First-principles data

Within r2SCAN, W2MoC3 in P-6m2 is found to have an a-axis length of 2.916 angstrom, a lattice constant c of 8.502 angstrom, a D_calc of 13.25 g/cc, a ⟨dNN⟩ of 2.200 angstrom, a shortest bond length from Mo to its first coordination sphere of 2.199 angstrom and a distance from Mo to its farthest first-shell neighbor of 2.199 angstrom.
Within r2SCAN, the tantalum niobium telluride TaNbTe8 in P422 (remark: doubtful: it includes the strain energy of another functional's geometry) is found to have a formation enthalpy of -0.32 eV atom⁻¹.
L12 Fe3Pd in Pm-3m (no spin) was studied in PBEsol, where its cell volume per atom equals 11.2 Å^3/atom. Experiment gives Fe3Pd (Pm-3m) a volume of 13.91 Å³/atom (diffraction).
Within LDA, Cu2CdO4 in R3m is found to have a density of states within about 0.4 eV of the Fermi energy of 0.694 states/eV per atom and a ΔE (vs. I41/amd phase) of 92.37 meV per atom.
the calcium gallium nitride CaGaN in P4/nmm was studied in LDA, where its density of states within about 0.2 eV of the Fermi energy equals 0.142 states/eV per atom.
the iron indium gallium oxide FeInGaO4 in R3m was studied in HSE06 (remark: not the ground state), where its largest on-site spin moment equals 3.623 Bohr magnetons.
Within PBEsol, Ga3Sc2AlPN5 in P3 (+1.5% biaxial strain in the (11-20) plane) is found to have a cell volume per atom of 13.5 Å^3/atom.
Within PBE, the cadmium mercury sulfide CdHgS2 in R3m (remark: without LO-TO splitting) is found to have a highest-frequency Γ mode without LO–TO splitting of 275 cm⁻¹.
Within PBE+U, the calcium cobalt tin oxide CaCo3Sn4O12 in Im-3 is found to have a formation enthalpy of -1.94 eV atom⁻¹.
β-TaNO (-1.2% uniaxial strain along [001]) was studied in r2SCAN (remark: doubtful), where its reciprocal of the direction-averaged inverse hole effective mass equals 1.220 m_0.
rock-salt GeSe was studied in LDA (VWN)+SOC (remark: doubtful: the gap is so narrow that the bands may be crossed or inverted), where its computed minimum direct energy gap equals 0.083 eV. Experiment gives GeSe (Pnma) a smallest direct gap of 1.15 eV (single crystal, room-temperature absorption).
vacancy-ordered double perovskite MoRb2Cl6 was studied in PBEsol, where its density of states within about 0.2 eV of the Fermi energy equals 0.607 states/eV per atom, its spin polarisation of the electronic states near the Fermi level equals 100 % and its largest on-site spin moment equals 1.608 Bohr magnetons.